Calculated properties

r2SCAN predicts that K2EuCdBiSb [#24] has a vL (polycrystal) of 2.674 km s⁻¹, a S-wave velocity of the polycrystalline material of 1.500 km s⁻¹ and a θD from the mean sound velocity of 149.2 K.

PBEsol0 gives hexagonal MoSi2 a theoretical band gap Eg of 1.21 eV.

HSE06 predicts that HfReSi [#189] has a theoretical band gap Eg of 0.00 eV.

r2SCAN gives Al5P2AsSb2 [#119] (remark: doubtful) a reciprocal of the direction-averaged inverse hole effective mass of 0.296 mₑ.

HSE12 gives Hf2Nb2N3 [Imm2] a density of states within about 0.2 eV of the Fermi energy of 0.300 states/eV per atom.

MACE-MPA-0 (machine-learned potential) gives MnSn2 [#140] a volume of 20.2 Å³/atom. When MnSn2 (I4/mcm) is measured, the volume is 20.13 Å³/atom (diffraction).

optPBE-vdW predicts that Ag2Au2Al [#12] (remark: doubtful: it relaxed to a cell whose proportions differ from the given one's by over 8%) has an E_form of -0.16 eV atom⁻¹.

r2SCAN predicts that MgY2SiO6 [#87] (remark: doubtful) has a reciprocal of the direction-averaged inverse hole effective mass of 2.312 mₑ.

AM05 gives Ba3S2Te [#164] a volume of 35.3 Å³/atom.

PBEsol predicts that SnSi4O9 [C2] has a volume of 11.1 Å³/atom.

r2SCAN+D3(BJ) predicts that V2S [#129] has a density of states within about 0.2 eV of the Fermi energy of 0.684 states/eV per atom.

MACE-MPA-0 (machine-learned potential) gives Mg2AlGaAs2O2 [#7] a volume of 17.3 Å³/atom.

r2SCAN predicts that ScPdZnSn [F-43m] has a volume of 17.8 Å³/atom.

Stillinger-Weber (force field) predicts that Zn5S2Te3 [I-4m2] (remark: without LO-TO splitting) has an ω_max(Γ) of 431 cm⁻¹.

PBEsol predicts that La4RuIr [#65] has a volume of 31.6 Å³/atom.

r2SCAN+rVV10 predicts that Pb3Mg2Se2Te3 [#44] has a theoretical minimum direct band gap of 1.173 eV.

r2SCAN predicts that MoCd4 [#229] has a volume of 27.5 Å³/atom.

r2SCAN gives MgBeZnSe3 [#156] a total (electronic + ionic) dielectric constant of 8.3.

optB88-vdW gives RbLiAg2Te2 [#164] an electron effective mass m* of 0.11 mₑ.

HSE06 gives monoclinic Cu2GeS3 ((010) in-plane biaxial strain of +1.5%) a theoretical minimum direct band gap of 1.260 eV, a total energy per atom referenced to zero strain of 3.666 meV atom⁻¹ and an average in-plane stress (tensile positive) of 2.065 GPa. As measured, unstrained Cu2GeS3 (Cc) has a band gap of 1.59 eV (exciton photoluminescence).

HSEsol predicts that Pb2GeSn [Pmm2] has a theoretical band gap Eg of 0.00 eV.

r2SCAN gives AlP [P42/mnm] a volume of 21.4 Å³/atom.

PBEsol gives MgInAlTe4 [#82] (uniaxial [100] strain of +2%, laterally clamped) a theoretical minimum direct band gap of 1.438 eV.

AM05 predicts that MgCd3S4 [I-42m] has a max. Γ phonon freq. (computed cell) of 339.4 cm⁻¹.